First-principles data

r2SCAN run on monoclinic Ti(SeO3)2 [P21/c] finished: volume per atom = 14.1 A^3/atom; vs measured: volume 13.75 Å³/atom (diffraction)
r2SCAN run on tetragonal Mn2Co [I4/mmm] finished: largest atomic magnetic moment = 3.40 μ_B, saturation magnetisation μ_0M_s = 0.00 T, absolute value of the spin polarization at EF = 0.0 %, magnetic energy difference ΔE = E_other − EFM (lowest-energy other order) = -183 meV per magnetic atom
Boltzmann equation in PET-MAD, on a structure that the potential relaxed and DFT didn't run on trigonal BaSr2Bi2 [P-3m1], temperature: 300 finished: coherence (tunnelling) conductivity normalised to total κL at 300 K (BTE, MLIP force constants) = 3 %, four-phonon scattering fraction for heat-carrying phonons at 300 K (BTE, MLIP) = 11 %, Λ50 at 300 K (phonon BTE, MLIP) = 20.9 nm
r2SCAN+U+rVV10 run on PbFe4As10O22 [P-1] finished: mass density = 4.66 g/cm3, energy relative to competing phases = -6 meV atom⁻¹; vs measured: density 4.4 g/cm³ (ludlockite, measured specific gravity)